Simulation summary

formula	space group	system	functional	vacuum work function [eV]	experimental value
InSc$_2$	P6$_3$/mmc	(10-10)-oriented surface, film thickness 4.3 Å	DFT-LDA	3.72	-
NiCoTe$_4$	P-3m1	(10-10)-oriented surface, film thickness 10.0 Å	DFT (PBE)	4.74	-
WNbSi4	-	(001) film, about 12 Å thick	DFT (PBEsol)	4.32	-
NbSe2	P63/mmc	sheet, 4 layers	r2SCAN meta-GGA	5.74	NbSe2 (P63/mmc): work function 5.9 eV